Calculated properties

crystal	space group	system	functional	remark	result	expt.
LaNbO4	I41/a	-	DFT (PBEsol)	-	V/N 13.8 Å3/atom	LaNbO4 (C2/c): volume = 13.85 Å³/atom (diffraction)
ZrMoSe4	P-6m2	P substituting for Se (next to 3 Zr), 1 in 16	GFN1-xTB (tight binding)	doubtful: it relaxed to a cell whose proportions differ from the given one's by over 8%	density of states within about 0.4 eV of the Fermi energy 0.342 states/eV per atom	-
triclinic WHfO4	P-1	-	DFT (PBEsol)	-	density of states within about 0.4 eV of the Fermi energy 0.464 states/eV per atom	-
T′-lanthanum cuprate	-	(100) surface plane, thickness t = 7.9 Å	DFT (PBEsol)	-	work function 4.62 eV	-
SnGe2N4	Cc	Fe substituting for Ge (site 2 of 2), 12.5% Fe	WC	-	net μ_spin per cell 4 μ_B; highest spin moment of any atom 3.438 μ_B	-
TiSi2-type titanium digermanide	-	(001) surface plane, thickness t = 8.7 Å	DFT (r2SCAN)	-	density of states within about 0.2 eV of the Fermi energy 0.824 states/eV per atom	-
L21 AlCo2V	-	(110) surface plane, thickness t = 8.0 Å	DFT (r2SCAN)	doubtful	net magnetic moment μ 0.22 μB per atom	-
Zr2HfTiO8	P1	-	DFT (r2SCAN)	-	mean bond length at the Hf site for 5-fold coordination 2.070 angstrom	-
monoclinic Ga3In3P2As4	P2	substitutional N on the P site (N_P), 1-in-4 replacement	DFT (PBE)	-	energy of substitution 1.46 eV	-
Nb2WCN2	Amm2	(010) surface, 13.3 Å film	DFT (PBE)	-	work function 3.83 eV	-
rhombohedral Mo2Ta2O11	R-3m	2D slab, 1L nanosheet	DFT (PBE)	doubtful: it includes the strain energy of another functional's geometry	E_form -2.38 eV atom⁻¹	-
monoclinic TiHfAs2Br2	Pm	2D slab, N = 2 layers	DFT-LDA	-	cleavage energy Ecl 0.35 J m-2	-
monoclinic IrZr3Hf4Si8	Pm	-	AM05	doubtful: it includes the strain energy of another functional's geometry	E_form -0.85 eV atom⁻¹	-
Al7P3As4	C2	Ge substituting for Al (site 2 of 4), 1 in 14	DFT (PBE)	doubtful	net μ_spin per cell 0.374 μ_B; highest spin moment of any atom 0.049 μ_B	-
triclinic Te2Se	P1	-	LAK	doubtful: it includes the strain energy of another functional's geometry	alloy formation energy referenced to the P3121 phases of tellurium and selenium 1.258 meV per atom	-
stishovite (silicon dioxide)	-	(100) surface plane, thickness t = 14.7 Å	HSEsol	-	calculated min. direct gap 6.479 eV	bulk SiO2 (P42/mnm): optical gap = 8.75 eV (single crystal, 290 K, optical absorption threshold)
triclinic Ni3LiNa2O6	P-1	(001) surface plane, thickness t = 12.4 Å	DFT (PBE)	doubtful	density of states within about 0.2 eV of the Fermi energy 0.207 states/eV per atom; spin polarisation near the Fermi level 99.15 %	-
HfTiN2	P4/mmm	C substituting for N (next to 2 Hf and 4 Ti), 1 in 16	DFT (PBE)	doubtful: it includes the strain energy of another functional's geometry	energy of substitution 1.37 eV	-
orthorhombic NiCoGeSi	Pmc2_1	(110) surface plane, thickness t = 8.4 Å	DFT-LDA	doubtful: it includes the strain energy of another functional's geometry	surface energy σ 1.93 J m-2	-
tetragonal SnTiZr2O8	I-4m2	-	DFT (r2SCAN)	-	calculated VBM–CBM gap 3.86 eV	-
La4Hf3ZrO14	R-3m	-	DFT (PBE)	-	V/N 14.5 Å3/atom	-
monoclinic ZnCdBe2Te3Se	Cm	-	PET-OMat-S (machine-learned potential)	-	VRH shear modulus G 27.71 GPa; Hill-averaged Young's modulus 70.01 GPa; ω_max(Γ) of the simulation cell 480.5 cm^-1; energy relative to the composition-weighted average of Be2CdZnTe4 and Be2CdZnSe4 in their Cm forms -6.850 meV per atom	-
orthorhombic PdPtGe2	Pmc2_1	(010) surface plane, thickness t = 6.1 Å	PET-OMat-S (machine-learned potential)	-	surface energy σ 1.34 J m-2	-
orthorhombic In2BSb3	Imm2	(100) surface plane, thickness t = 6.3 Å	DFT (r2SCAN)	-	calculated VBM–CBM gap 0.17 eV	-